Calculated properties

tetragonal Sr4Ir4TlCdSi2 (No. 107) by PET-OMat-S (machine-learned potential) (remark: without LO-TO splitting) -> top optical phonon 365 cm-1
rhombohedral CoCu3 (No. 166) by PET-OMat-S (machine-learned potential) (remark: without LO-TO splitting) -> top optical phonon 262 cm-1
trigonal SrRuTeO6 (No. 149), -2.4% [0001] uniaxial strain by MACE-MPA-0+D3(BJ) (machine-learned potential) (remark: without LO-TO splitting) -> top optical phonon 608 cm-1
monoclinic HfZrTiS6 (No. 8), +2.4% [010] uniaxial strain, lateral dimensions fixed by r2SCAN+D3(BJ) (remark: without LO-TO splitting) -> top optical phonon 351 cm-1
monoclinic Na2PbGeSe4 (No. 8), (010) plane strained biaxially by +1.5% by DFT-HSE06 (remark: without LO-TO splitting) -> top optical phonon 278 cm-1
monoclinic ordered In0.5Ga0.5As0.25P0.5Sb0.25 (No. 3) by DFT-r2SCAN (remark: without LO-TO splitting) -> top optical phonon 312 cm-1
tetragonal Mg2AuNi (No. 123) by PET-OMat-S (machine-learned potential) (remark: without LO-TO splitting) -> top optical phonon 302 cm-1
WPd3 (I4/mmm), at 5 GPa by PET-OMat-S (machine-learned potential) (remark: without LO-TO splitting) -> top optical phonon 218 cm-1
Ag2BiAsO6 (C2), +2.4% uniaxial strain along [100] by PET-OMat-S (machine-learned potential) (remark: without LO-TO splitting) -> top optical phonon 589 cm-1
rhombohedral WRu3Si4 (No. 146) by DFT-HSE06 (remark: without LO-TO splitting) -> top optical phonon 450 cm-1
monoclinic ordered AsSbSe0.5S0.5Te2 (No. 10) by HSE06+D3(BJ) (remark: without LO-TO splitting) -> top optical phonon 227 cm-1
rhombohedral LaCuGa2 (No. 166) by PET-OMAD-S (machine-learned potential) (remark: without LO-TO splitting) -> top optical phonon 208 cm-1
rhombohedral CsBrF2 (No. 166) by DFT-r2SCAN (remark: without LO-TO splitting) -> top optical phonon 449 cm-1
trigonal ordered Sn0.5Ge0.5 (No. 164), at 1 gigapascals by vdW-DF3-opt1 (remark: without LO-TO splitting) -> top optical phonon 237 cm-1
Ga2AsBi (I-42d) by DFT-r2SCAN (remark: without LO-TO splitting) -> top optical phonon 246 cm-1
BaCa2SeO6 (R-3), +1% biaxial strain in the (0001) plane by PET-OMat-S (machine-learned potential) (remark: without LO-TO splitting) -> top optical phonon 622 cm-1
cubic TaFeNiAl (No. 216) by PET-OMat-S (machine-learned potential) (remark: without LO-TO splitting) -> top optical phonon 307 cm-1
beta-mercuric sulfide (No. 216), +1% [001] uniaxial strain, lateral dimensions fixed by Stillinger-Weber (force field) (remark: without LO-TO splitting) -> top optical phonon 346 cm-1; vs experiment: HgS (F-43m): highest zone-centre phonon = 177 cm⁻¹ (film, optical spectra)
pyrite-type platinum diarsenide by DFT-PBEsol (remark: without LO-TO splitting) -> top optical phonon 281 cm-1
trigonal AgGeBi (No. 156), at the lattice parameters of AuGeBi by DFT-PBEsol (remark: without LO-TO splitting) -> top optical phonon 148 cm-1
wolframite nickel(II) tungstate, (100) plane strained biaxially by +1.5% by DFT-HSE06 (remark: not the ground state; without LO-TO splitting) -> top optical phonon 909 cm-1; vs experiment: unstrained NiWO4 (wolframite, monoclinic, P2/c): highest zone-centre phonon = 891 cm⁻¹ (powder, Raman)
rhombohedral titanium(IV) nitride (No. 166), at the lattice parameters of Zr3N4 by DFT-PBEsol (remark: without LO-TO splitting) -> top optical phonon 540 cm-1
InScAl3N5 (R3m), +2.4% uniaxial strain along [0001], other dimensions held by DFT-PBEsol (remark: without LO-TO splitting) -> top optical phonon 772 cm-1
tetragonal V2MoAu (No. 123), at the lattice parameters of Ti2MoAu by DFT-HSE06 (remark: without LO-TO splitting) -> top optical phonon 265 cm-1
trigonal NaSrInF6 (No. 149), at the lattice parameters of NaSrGaF6 by DFT-r2SCAN (remark: without LO-TO splitting) -> top optical phonon 534 cm-1
rhombohedral CaYSeS (No. 160), +3.6% [0001]/[1-100] shear strain by MACE-MPA-0 (machine-learned potential) (remark: without LO-TO splitting) -> top optical phonon 261 cm-1
orthorhombic rubidium hydrogen sulfide (No. 63), +2% (001) biaxial strain, out-of-plane dimension fixed by DFT-r2SCAN (remark: without LO-TO splitting) -> top optical phonon 2641 cm-1
trigonal CsAgSnCl6 (No. 149) by PET-MAD-S 1.6 (machine-learned potential) (remark: without LO-TO splitting) -> top optical phonon 297 cm-1
cubic Ba2LuAsO6 (No. 225) by MACE-MPA-0 (machine-learned potential) (remark: without LO-TO splitting) -> top optical phonon 681 cm-1
tetragonal Sb2CrO2Te3 (No. 139), at the lattice parameters of Sb2CrO2Se3 by DFT-PBEsol (remark: without LO-TO splitting) -> top optical phonon 441 cm-1
Sr2AlVO6 (Fm-3m) by PET-MAD-S 1.6 (machine-learned potential) (remark: without LO-TO splitting) -> top optical phonon 812 cm-1
orthorhombic LaYRhCu (No. 38) by DFT-PBEsol (remark: without LO-TO splitting) -> top optical phonon 174 cm-1